Calculated properties

Compound; Space group; System; Method; Remark; Result; expt.
Ti; Im-3m; -; DFT (PBE); -; "D(E) averaged from about 0.2 eV below to about 0.2 eV above EF 2.167 states/eV per atom; avg. Fermi velocity vF 3.096 10⁵ m/s"; -
Co2Ni6Si3Ge; P3m1; at 5 GPa; DFT (PBE); -; calculated bandgap energy 0.00 eV; -
ordered AlAs0.5P0.5; R3m; -; DFT (PBEsol); -; cell volume per atom 21.7 Å3/atom; -
perovskite strontium molybdate(IV); Pm-3m; -; DFT (PBE); -; cell volume per atom 12.8 Å3/atom; -
β-diplatinum silicide; -; -; MACE-MPA-0 (machine-learned potential); -; cell volume per atom 14.8 Å3/atom; Pt2Si (I4/mmm): volume 15.49 Å³/atom (diffraction)
titanium nitride; -; -; DFT (PBEsol); -; bulk modulus B 301 GPa; bulk modulus 325 GPa (cubic)
CsKMgSe2; P-4m2; at 4.5 GPa; r2SCAN meta-GGA; -; "lattice constant a 4.634 Å; c-axis length 6.997 Å; ρ 3.915 g/cm³; average nearest-neighbor distance 2.871 Å; shortest K–neighbor distance in the first coordination shell 3.241 Å; longest K bond length in the first coordination shell 3.277 Å"; -
CrAu4Ag; Cmc21; -; DFT (PBE); -; "lattice constant a 5.600 Å; unit-cell parameter b 9.407 Å; c-axis length 8.142 Å"; -
Cs2TaNbS6; Fm-3m; -; RPBE; -; E_form -0.81 eV per atom; -
GeReSe4; P3m1; at 0.5 GPa; rev-vdW-DF2; -; cell volume per atom 21.4 Å3/atom; -
LiAg2; P-62m; -3.6% uniaxial strain along [1-100]; DFT-LDA; doubtful: the k-mesh, or the interpolation on it, may be too coarse; D(E) averaged from about 0.2 eV below to about 0.2 eV above EF 0.253 states/eV per atom; -
AuGaSe2; P3m1; -; PW91; doubtful; avg. Fermi velocity vF 3.108 10⁵ m/s; -